Computed values

## Ga2In3PAs4 (space group Cm)
PBEsol+D3 results
volume: 25.4 Å³/atom

## MnBa2O4 (space group I4/mmm)
HSE06 hybrid DFT results
calculated band gap: 1.80 eV

## Cd4MgSe2Te3 (space group R3m)
MACE-MPA-0 (machine-learned potential) results
remark: without LO-TO splitting
highest zone-center phonon: 248 cm-1

## lutecium (space group P63/mmc), uniaxial strain ε = -1.5% along [11-20]
r2SCAN meta-GGA results
lattice constant c: 5.462 Å
density: 10.10 g/cm³
mean distance to the nearest neighbour: 3.393 Å
shortest distance from Lu to its first shell of neighbours: 3.393 Å
longest distance from Lu to its first shell of neighbours: 3.504 Å
mean transverse strain: 0.344 %
experimental value: unstrained Lu (P63/mmc): c = 5.551 Å, density = 9.843 g/cm³

## FeCaSrBaS6 (space group P42/mmc)
HSE06 hybrid DFT results
density of states within about 0.4 eV of the Fermi level: 0.276 states/eV per atom
spin polarisation near the Fermi level: -39.81 %
largest spin moment on one atom: 2.917 μB

## AgAuIn2Te4 (space group I-4)
DFT (PBEsol) results
volume: 32.8 Å³/atom

## Sn6Se5Te (space group P-3m1)
r2SCAN meta-GGA results
volume: 28.0 Å³/atom

## HfLi2K2S4 (space group C2/m)
GAM results
remark: doubtful
electron effective mass: 0.61 m_e

## ZrRh (space group Cmmm)
RPA@r²SCAN results
formation energy: -0.77 eV/atom

## hexagonal strontium nickelate (space group P63/mmc), biaxial ε∥ = +0.8%, (11-20) plane
DD-RSH-CAM results
calculated band gap: 4.19 eV

## VSc2AsO8 (space group I-4), uniaxial strain ε = +1% along [001]
HSE06 hybrid DFT results
remark: doubtful
hole mass (harmonic mean over directions): 2.495 m_e

## CuMnZr4 (space group P4/mmm)
SCAN+rVV10 results
density of states within about 0.2 eV of the Fermi level: 0.805 states/eV per atom

## C10H10F6ClN2P (space group C2/m)
HSE06+D3 results
remark: doubtful
hole mass (harmonic mean over directions): 7.560 m_e

## ZnY2GeN4 (space group I-42m)
r2SCAN meta-GGA results
hole mass (harmonic mean over directions): 1.609 m_e

## dimagnesium tricarbide (space group Pnnm), biaxial ε∥ = -2%, (001) plane
HSE06 hybrid DFT results
electron effective mass: 0.44 m_e

## LiBC4N4 (space group P-43m)
AM05 results
electron effective mass: 3.45 m_e

## V7Ta (space group I4/mmm)
OFR2 results
density of states within about 0.2 eV of the Fermi level: 1.761 states/eV per atom

## V2MoGe (space group Ama2)
PET-OMat-S (machine-learned potential) results
volume: 14.1 Å³/atom

## Cd5ZrSc4 (space group P4/mmm)
HSE06 hybrid DFT results
density of states within about 0.2 eV of the Fermi level: 0.600 states/eV per atom
shear modulus (Hill average): 38.62 GPa
Young's modulus (Hill average): 99.10 GPa
elastic constant C11: 97.98 GPa
elastic constant C12: 65.40 GPa
elastic constant C13: 65.57 GPa

## WIrO4 (space group I41md)
optB88-vdW results
density of states within about 0.4 eV of the Fermi level: 0.468 states/eV per atom

## Al4ScN5 (space group Immm)
MACE-MPA-0 (machine-learned potential) results
volume: 9.2 Å³/atom

## AgPd4Ca2Sb3 (space group P-4m2)
r2SCAN meta-GGA results
calculated band gap: 0.00 eV

## TlInBr6 (space group R-3)
r2SCAN meta-GGA results
elastic constant C33: 48.30 GPa
elastic constant C44: 16.26 GPa
Poisson's ratio (Hill average): 0.274
longitudinal speed of sound in a polycrystal: 2.728 km/s
transverse speed of sound in a polycrystal: 1.523 km/s
elastic Debye temperature: 161.1 K

## ZnPbTe2 (space group R3m), biaxial ε∥ = +2%, (0001) plane
rVV10 results
lowest optical phonon at the zone centre (negative if imaginary): 22.12 cm⁻¹